Computed values

At the rVV10 level, TaSi2C2Sn [No. 156] shows a DOS near EF (about ±0.2 eV) of 0.560 states/eV per atom.
According to DFT (r2SCAN), W2NbCrN4 [P3m1] (-1% biaxial strain in the (0001) plane) has an atomic volume of 10 Å^3/atom.
At the HSE06@PBE level, spinel Sn3N4 [No. 227] shows a theoretical smallest direct gap of 1.548 eV. As measured, it has a band gap of 1.6 eV (powder, soft X-ray absorption and emission spectroscopy).
According to DFT (LDA), BaTiO3 [Amm2] (+2% biaxial strain in the (010) plane) has a theoretical band gap of 2.1 eV. In the lab, BaTiO3 (P4mm) shows a band gap of 3.3 eV (n-type).
At the DFT (PBEsol) level, AlGaAs2 [No. 115] (under biaxial strain of -0.8% in the (001) plane) shows a lowest optical-branch frequency at the BZ center (negative for an imaginary mode) of 56.96 cm⁻¹.
At the HSEsol level, wurtzite GaN shows a theoretical band gap of 2.9 eV. As measured, GaN (P63mc) has a band gap of 3.4 eV (2H).
At the DFT (r2SCAN) level, BaCaZrTiO6 [F-43m] shows a theoretical band gap of 2.8 eV.
According to PET-MAD-S 1.6 (machine-learned potential), SnSi5C3Ge3 [P3m1] has a lowest optical-branch frequency at the BZ center (negative for an imaginary mode) of 45.75 cm⁻¹.
According to DFT (PBE), Sr5Sb3O12 [P-1] (-0.8% uniaxial strain along [010]) has a DOS near EF (about ±0.4 eV) of 0.095 states/eV per atom, an E_strain of 0.423 meV atom⁻¹ and a uniaxial tensile stress (negative in compression) of -1.034 GPa.
At the DFT (PBEsol) level, Mo2Co2Ni [I4/mmm] shows a DOS near EF (about ±0.2 eV) of 1.113 states/eV per atom, a spin polarization P close to the Fermi level of -54.88 % and a maximum spin magnetic moment on a single atom of 1.088 μ_B.
At the DFT (PBE) level, TaVCSi [No. 160] (under biaxial strain of +1.5% in the (0001) plane) shows an atomic volume of 13 Å^3/atom.
At the PET-OMat-S (machine-learned potential) level, Mn3SeO6 [No. 146] shows a bulk modulus B of 92 GPa.
At the DFT (PBEsol) level, CuAlGeSe4 [No. 82] (under biaxial strain of -2% in the (100) plane) shows an orientationally averaged effective hole mass (harmonic average) of 0.261 m_e, an E_strain of 4.158 meV atom⁻¹ and an average in-plane stress (tensile positive) of -1.472 GPa.
At the PET-OMat-S (machine-learned potential) level, YNi2Si2 [No. 139] (-2% uniaxial strain parallel to [001]) shows an atomic volume of 15 Å^3/atom. As measured, unstrained YNi2Si2 (I4/mmm) has a volume of 14.97 Å³/atom (diffraction).
According to PW91, HfZrTi2N4 [No. 65] has a DOS near EF (about ±0.2 eV) of 0.436 states/eV per atom.
At the PET-OMAD-S (machine-learned potential) level, Zr2CN [No. 166] (-1.5% uniaxial strain parallel to [11-20]) shows an atomic volume of 12 Å^3/atom.